DFT results

DFT (PBEsol) run on ordered Sn0.2Ge0.8S0.2Te0.8 [R3m], (11-20) facet, 8.4 Å film finished: conduction band minimum below the vacuum level = 4.1 eV
DFT (PBEsol) run on MoS2, 2D sheet finished: conduction band minimum below the vacuum level = 4.2 eV
PBE+D3(BJ) run on SnSSe [C2/m], 2D sheet, 1 layer finished: conduction band minimum below the vacuum level = 5.2 eV
r2SCAN+rVV10 run on ThTe3 [P21/m], 2D sheet, 2 layers finished: conduction band minimum below the vacuum level = 4.9 eV
DFT (PBE) run on ordered GeS1.4Se0.6, 2D sheet (remark: doubtful) finished: conduction band minimum below the vacuum level = 5.7 eV
HSE06@PBE run on BiSbTe3 [R3m], 2D sheet, 2 layers (remark: doubtful) finished: conduction band minimum below the vacuum level = 4.2 eV
optB88-vdW run on CsCl, (001) surface slab, about 14 Å thick, with Rb for the outermost Cs finished: conduction band minimum below the vacuum level = 1.6 eV
DFT (PBE) run on CrCl3, titanium dopant on a chromium site (Ti(Cr)) in a sheet, 1 in 8 finished: conduction band minimum below the vacuum level = 5.1 eV
HSE06@PBE run on Ba2PCl [R-3m], (11-20) facet, 4.6 Å film finished: conduction band minimum below the vacuum level = 1.5 eV
PBE+D3 run on GeSi2C2Sn [P3m1], (11-20) surface, 7.1 Å film finished: conduction band minimum below the vacuum level = 4.1 eV
hybrid DFT (HSE06) run on BiSnSbTe4 [R3m], 2D sheet, 2 layers (remark: doubtful) finished: conduction band minimum below the vacuum level = 4.4 eV
HSEsol run on GaTlSeTe [R3m], 2D sheet, 2 layers (remark: doubtful) finished: conduction band minimum below the vacuum level = 3.7 eV
PBEsol+D3(BJ) run on half-Heusler CdLiAs, (110) facet, 6.7 Å film finished: conduction band minimum below the vacuum level = 3.8 eV
DFT (r2SCAN) run on ilmenite-type SnCdO3, (11-20) facet, 11.0 Å film finished: conduction band minimum below the vacuum level = 5.5 eV
PBE0@PBE run on ordered In0.5Ga0.5Se [R3m], 2D sheet, 4 layers (remark: doubtful) finished: conduction band minimum below the vacuum level = 3.8 eV
rSCAN run on rhombohedral Bi2Se3, 2D sheet, 1 layer finished: conduction band minimum below the vacuum level = 5.0 eV
DFT (r2SCAN) run on CaKCO3F [P-6m2], (11-20) facet, 7.7 Å film finished: conduction band minimum below the vacuum level = 1.5 eV
DFT (PBEsol) run on Cd2CaSb2 [P-3m1], (10-11) facet, 7.1 Å film finished: conduction band minimum below the vacuum level = 3.8 eV
PBE+D3(BJ) run on orthorhombic NaBF4, (001) facet, 13.8 Å film finished: conduction band minimum below the vacuum level = 1.3 eV
LAK run on BiSbSe3, 2D sheet finished: conduction band minimum below the vacuum level = 4.7 eV
DFT (PBEsol) run on chalcopyrite GaCuTe2, (110) facet, 6.4 Å film finished: conduction band minimum below the vacuum level = 4.7 eV
PBE+D3(BJ) run on MoSeTe [P-3m1], 2D sheet, 3 layers (remark: doubtful) finished: conduction band minimum below the vacuum level = 4.4 eV
DFT (LDA) run on alpha-GeS, 2D sheet, 1 layer finished: conduction band minimum below the vacuum level = 3.8 eV; vs expt.: GeS (Pnma): electron affinity 4.11 eV (photoemission ionisation energy minus band gap)
DFT (LDA) run on GeSi2N4 [P21/m], (010) facet, 4.4 Å film finished: conduction band minimum below the vacuum level = 5.5 eV
DFT (PBE) run on BaCaF4 [R-3m], (11-20) surface, 6.3 Å film finished: conduction band minimum below the vacuum level = 1.0 eV
DFT (LDA) run on In2Cu3ScO6 [C2/m], (010) facet, 14.8 Å film finished: conduction band minimum below the vacuum level = 4.1 eV
HSE03 run on Hf2Sn2Se3S5 [Cm], sheet, 1 layer (remark: doubtful) finished: conduction band minimum below the vacuum level = 6.1 eV
LAK run on In5AlSe6, 2D sheet (remark: doubtful) finished: conduction band minimum below the vacuum level = 3.9 eV
DFT (PBEsol) run on ordered Hf0.5Ti0.5O2 [C2/m], (100) facet, 15.2 Å film finished: conduction band minimum below the vacuum level = 3.7 eV
vdW-DF run on ordered Ge0.5Sn0.5O2 [Cmmm], (010) facet, 6.6 Å film finished: conduction band minimum below the vacuum level = 6.3 eV
DFT (PBEsol) run on zincblende BP, (110) facet, 6.4 Å film finished: conduction band minimum below the vacuum level = 5.2 eV
HSE03 run on In6Ga2Se5S3, sheet finished: conduction band minimum below the vacuum level = 4.2 eV